Simulation summary

lithium tantalum tungsten boride LiTaW₃B₅ (space group P-1, #2) by DFT (PBE) → volume 10.4 Å³ per atom
strontium osmium silicide SrOsSi (space group P4/nmm, #129) by DFT (r2SCAN) → volume 25.1 Å³ per atom
vanadium iron silicide VFe₅Si₂ (space group P4/mmm, #123) by DFT (PBE) → volume 11.0 Å³ per atom
ordered Ba₂Cd₀.₅Zn₀.₅P₂ (space group I222, #23) by r²SCAN+rVV10 → volume 29.3 Å³ per atom
BaSrZrSnO6 (space group F-43m) by DFT (r2SCAN) → volume 14.1 Å³ per atom
cesium lithium palladium chloride Cs₂LiPdCl₆ (space group P4/mmm, #123) by r²SCAN+rVV10 → volume 25.8 Å³ per atom
magnesium iridium oxide MgIr₂O₆ (space group C2/m, #12) by DFT (r2SCAN) → volume 11.1 Å³ per atom
potassium tetrachloroferrate(III) (space group P2₁/m, #11) by r²SCAN+U+rVV10 → volume 27.9 Å³ per atom [experiment: KFeCl4 (P21): volume 29.37 Å³/atom (293 K, diffraction)]
calcium neptunium fluoride CaNpF₆ (space group P2₁/m, #11) by DFT (r2SCAN) → volume 12.7 Å³ per atom
LaAlHfO5 (space group C2/c) by DFT (PBE) → volume 13.9 Å³ per atom
pyrite-type cobalt phosphosulfide by r²SCAN+rVV10 → volume 13.1 Å³ per atom
gamma-titanium monohydride (space group P4₂/mmc, #131) by DFT (PBE) → volume 10.0 Å³ per atom
PdAsS (space group C2/c, #15) by r²SCAN+rVV10 → volume 19.6 Å³ per atom [experiment: PdAsS (P213): volume 17.56 Å³/atom (diffraction)]
vanadium tungsten gallium carbide V₄WGaC₄ (space group P-6m2, #187) by DFT (r2SCAN) → volume 10.3 Å³ per atom
cesium copper selenide CsCu₂Se₂ (space group C2/m, #12) by r²SCAN+rVV10 → volume 23.6 Å³ per atom
cesium palladium lead telluride Cs₃PdPb₅Te (space group P2₁/m, #11), no spin by r²SCAN+rVV10 → volume 40.9 Å³ per atom
Na-Pd-In compound Na₂Pd₂In (space group C2/c, #15), no spin by DFT (r2SCAN) → volume 22.1 Å³ per atom
cesium calcium titanium fluoride Cs₂CaTiF₆ (space group Fm-3m, #225) by DFT (r2SCAN) → volume 17.3 Å³ per atom
lanthanum copper bismuth antimonide LaCuBiSb (space group P4/nmm, #129) by DFT (r2SCAN) → volume 26.0 Å³ per atom
lanthanum cobalt arsenide La₂Co₂As (space group R-3m, #166) by DFT (PBE) → volume 23.3 Å³ per atom
LiNi2TeO6 (space group P1) by DFT (r2SCAN) → volume 10.0 Å³ per atom
ZrCa₂P₂Cl₂ (space group R-3m, #166) by DFT (PBE) → volume 25.7 Å³ per atom
Cu2O(SeO4) (space group P-1) by DFT (r2SCAN) → volume 12.6 Å³ per atom
Ca₂RbBrCl₄ (space group I4/mcm, #140) by r²SCAN+rVV10 → volume 26.7 Å³ per atom